Calculations on GaB₂P₂Sb (P3m1) with LDA yield a V/N of 16.3 Å3/atom. With BEEF-vdW, we obtain for MoCu₄ (R-3m) (on the lattice of MoPd4) a DOS near EF (about ±0.2 eV) of 0.616 states/eV per atom. With r²SCAN, we obtain for IrPt₃ (P4/mmm) a bulk resistivity at room temperature of 13.0 μΩ·cm. Calculations on AuGaI₄ (I-4) with PBEsol yield a calculated band-gap energy of 1.77 eV. Calculations on SrLaYAg (P4mm) with optPBE-vdW yield a V/N of 33.3 Å3/atom. Calculations on Zr2CrPt (Cmmm) with r²SCAN yield a V/N of 17.8 Å3/atom. With HSE06, we obtain for Sm₂ZnAl (P4/mmm) (on the lattice of Sm2ZnIn) (remark: doubtful: a control may not isolate what it is meant to, or may not be quite as described) a min. optical phonon freq. at Γ (imag. as negative) of 63.94 cm^-1. With HISS+SOC, we obtain for CdInAlTe₄ (I-4) a second-order elastic constant C13 of 23.84 GPa, a second-order elastic constant C33 of 42.74 GPa, a second-order elastic constant C44 of 23.87 GPa, a VRH Poisson's ratio of 0.261, a polycrystalline longitudinal sound velocity of 3.075 km s⁻¹ and an isotropic aggregate VS of 1.748 km s⁻¹. As measured, unstrained TiO2 (anatase, I41/amd) has a highest zone-centre phonon of 639 cm⁻¹ (powder, Raman). Calculations on anatase TiO2 (I41/amd) (+1.6% uniaxial strain along [001]) with PBEsol (remark: without LO-TO splitting) yield a maximum zone-center phonon frequency (no LO-TO splitting) of 625 cm^-1. With HSE06, we obtain for Nb₁₀ReNi (I4/mmm) a DOS near EF (about ±0.4 eV) of 0.764 states/eV per atom. In the lab, Au (Fm-3m) shows a volume of 16.96 Å³/atom (diffraction). Calculations on Au (Fm-3m) with EAM (force field) yield a V/N of 17.0 Å3/atom. With HSE06, we obtain for RbKCa₂P₂ (P4mm) a calculated band-gap energy of 2.28 eV. Calculations on BaMnSb (P4/nmm) with PBEsol (remark: not the ground state) yield a K0 of 41 GPa. Calculations on Cs₂Rb₃H₅ (C2/m) with r2SCAN+D4 (remark: doubtful: it includes the strain energy of another functional's geometry) yield a ΔHf of -0.28 eV atom⁻¹. Calculations on CsRbHOCl (P1) (+0.75% biaxial strain in the (001) plane) with HSE06 yield a min. optical phonon freq. at Γ (imag. as negative) of 34.30 cm^-1. With optB88-vdW, we obtain for L12 Pt₃In (Pm-3m) (+0.75% uniaxial strain along [111]) (remark: without LO-TO splitting) a maximum zone-center phonon frequency (no LO-TO splitting) of 174 cm^-1.